Simulation summary

zinc blende beryllia, biaxially strained by +1% in the (110) plane by DD-RSH-CAM -> calculated minimum direct band gap 11.38 eV [expt.: unstrained BeO (wurtzite, P63mc): band gap 10.6 eV]